Computed values

- calciotantite (CaTa4O11): B3LYP calculated smallest direct gap 5.44 eV; vs experiment: band gap 4.4 eV (powder)
- FeGe(OH)6 (P1, #1): optB86b-vdW calculated smallest direct gap 0.16 eV
- CdSc2S4 thiospinel: HSE06 hybrid DFT calculated smallest direct gap 1.97 eV; vs experiment: optical gap 2.3 eV (spinel, optical absorption)
- CsCdAuS2 (Cmme, #67): vdW-DF2 calculated smallest direct gap 2.10 eV
- NaBrO3 (P213): PBE0 calculated smallest direct gap 7.34 eV
- Cs3Cu2I5 (Pnma, #62): PBE0 calculated smallest direct gap 4.42 eV; vs experiment: band gap 3.8 eV (single crystal)
- AlN (F-43m): revPBE calculated smallest direct gap 3.87 eV; vs experiment: AlN (F-43m): smallest direct gap 5.93 eV (film, spectroscopic ellipsometry)
- Ag2PdO2 (Immm, #71), r²SCAN-relaxed geometry: G0W0@HSE06 calculated smallest direct gap 2.29 eV
- AgI (F-43m, #216): r²SCANh calculated smallest direct gap 2.47 eV; vs experiment: band gap 2.8 eV (zincblende)
- BaIn2O4 (P21/c, #14): r²SCANh calculated smallest direct gap 2.66 eV; vs experiment: band gap 2.8 eV (monoclinic, powder, diffuse reflectance)
- chalcopyrite CdSnP2 (I-42d), on the r2SCAN+rVV10 structure: r²SCANh calculated smallest direct gap 1.30 eV; vs experiment: band gap 1.17 eV
- CuFeS2 (I-42d), on the r2SCAN structure: HISS calculated smallest direct gap 2.19 eV; vs experiment: CuFeS2 (I-42d): smallest direct gap 0.76 eV (film, spectroscopic ellipsometry)
- β-Ge3N4 (P63/m): PBE0 calculated smallest direct gap 4.48 eV
- rock-salt BaO (Fm-3m), on the r2SCAN structure: DD-r²SCANH with spin-orbit coupling calculated smallest direct gap 4.29 eV; vs experiment: smallest direct gap 3.98 eV (NaCl type, single crystal, 2 K, direct gap at X point)
- CsLu7Se11 (Cmce, #64): r²SCANh calculated smallest direct gap 2.55 eV
- CaZnOS (P63mc), on the r2SCAN structure: G0W0@HSE06 calculated smallest direct gap 4.81 eV; vs experiment: band gap 3.7 eV (experimental value quoted from Sambrook et al. 2007)
- EuCdGeS4 (Ama2, #40), r²SCAN-relaxed geometry: CAM-B3LYP calculated smallest direct gap 5.17 eV; vs experiment: band gap 2.5 eV (orthorhombic)
- chalcopyrite AgAlTe2, at the r2SCAN+rVV10 geometry: G0W0@r²SCAN calculated smallest direct gap 2.31 eV; vs experiment: band gap 2.2 eV (chalcopyrite)
- RbSb (P212121), on the r2SCAN+rVV10 structure: HSE06 with spin-orbit coupling calculated smallest direct gap 1.08 eV; vs experiment: band gap 0.88 eV
- vacancy-ordered double perovskite Cs2TeBr6 (Fm-3m), on the r2SCAN+rVV10 structure: r²SCAN0 calculated smallest direct gap 3.56 eV
- Ba2V2Te2O11 (P21/m, #11), r²SCAN-relaxed geometry: PBE0 calculated smallest direct gap 5.37 eV
- sillenite-type Bi12TiO20, r²SCAN-relaxed geometry: CAM-B3LYP calculated smallest direct gap 6.80 eV
- SbTeI (C2/m, #12): HSE06+D3 calculated smallest direct gap 1.44 eV
- post-perovskite CaPtO3: B3LYP calculated smallest direct gap 3.44 eV